First-principles data

crystal & space group & case & theory & calculated E$_g$ [eV] & experiment \\
\hline
Ag3AuIn8 & P422 & - & SG4 & 0.00 & - \\
orthorhombic barium metagermanate & - & - & HSE06 & 5.50 & - \\
Ba3CaMg & Cmcm & (001) surface, 9.3 Å film & r2SCAN & 0.00 & - \\
PdTe & R3m & (11-20) surface, 5.5 Å film & HSE06 & 0.00 & bulk PdTe (NiAs type, P63/mmc): band gap 0 eV (a metal, no gap) \\
(10$\bar{1}$0)-oriented LuPtSn surface & P$\bar{6}$2m, No. 189 & slab thickness = 19.1 Å & HSE06 & 0.00 & - \\
NiRu3Co4Si3Ge & Pm & - & r2SCAN & 0.00 & - \\
LiI & P63mc & - & HSE06@PBE & 5.36 & LiI (P63mc): optical gap 6.12 eV (film, exciton spectrum) \\
Cu2Al4AsPSe4 & C222 & - & DSH & 2.33 & - \\
YCoSb2 & P4/nmm & - & HSE06 & 0.00 & - \\
(11$\bar{2}$0)-oriented Sc$_4$GaGeC$_2$ surface & P$\bar{6}$m2, No. 187 & slab thickness = 6.5 Å & HISS & 0.00 & - \\
ordered Mg$_{0.2}$Cd$_{0.8}$O & I$\bar{4}$, No. 82 & - & HSE03 & 1.41 & - \\
(10$\bar{1}$0)-oriented MgYAl surface & P$\bar{6}$2m, No. 189 & slab thickness = 19.0 Å & HSE06 & 0.00 & - \\
(10$\bar{1}$0)-oriented Sc$_4$AgIn$_2$Ga surface & R$\bar{3}$m, No. 166 & slab thickness = 7.0 Å & r2SCAN & 0.00 & - \\
CdHg2Zn2Te5 & I-4m2 & (100) surface, 6.7 Å film & r2SCAN & 1.24 & - \\
Mn$_2$Fe$_4$MgZnN$_2$ & I4/mmm, No. 139 & - & HSEsol & 0.00 & - \\
CaMgAu$_2$ & - & film, in (10$\bar{1}$0) orientation,, ~9 Å thick, indexed on the ordered crystal's axes, outermost Au replaced by Pd & HSE06 & 0.00 & - \\
(101)-oriented ScPd$_5$Zn$_4$ surface & P4/mmm, No. 123 & slab thickness = 9.3 Å & HISS & 0.00 & - \\
(001)-oriented Ti$_2$Ta$_2$C$_3$ surface & C2/m, No. 12 & slab thickness = 5.2 Å & rMS-RPBEl & 0.00 & - \\
Mg3Zn5O8 & Pm & - & LDA & 1.64 & - \\
Ta8Zn & - & (110) film, about 14 Å thick, with Nb for the outermost Ta & HSE06 & 0.00 & - \\
Cs$_3$K$_2$AgSb$_2$ & C2/m, No. 12 & - & PBE0 & 2.12 & - \\
(11$\bar{2}$0)-oriented GaB$_2$P$_2$Sb surface & P3m1, No. 156 & slab thickness = 3.6 Å & r2SCAN & 1.55 & - \\
(100)-oriented ordered SrSe$_{0.8}$Te$_{0.2}$ surface & I4/m, No. 87 & slab thickness = 9.9 Å & GW (G₀W₀@r2SCAN) & 4.12 & - \\
B2 TmAu & - & - & HSE06 & 0.00 & - \\
Mg$_4$Cd$_4$S$_4$Te$_3$Se & I4/mmm, No. 139 & - & HSE06 & 0.00 & - \\
Cr$_4$AgZnTe$_2$Se$_6$ & R3m, No. 160 & - & HSE06 & 0.00 & - \\
YPd2Sb & - & (11-20) film, about 11 Å thick (on the ordered crystal's own axes), with Ag for the outermost Pd & r2SCAN & 0.00 & - \\
LuScCF$_2$ & C2/m, No. 12 & - & RS-DDH & 1.94 & - \\
Ba2SbSnP & P21/m & (010) surface, 4.6 Å film & PBEsol & 0.46 & - \\
Cr4ZnC2P & P-6m2 & (11-20) surface, 4.3 Å film & LDA & 0.00 & - \\
LiLa$_2$O$_3$H & Immm, No. 71 & - & r2SCAN & 2.37 & - \\
(110)-oriented MoCo$_2$Al surface & P4/mmm, No. 123 & slab thickness = 3.8 Å & HISS & 0.00 & - \\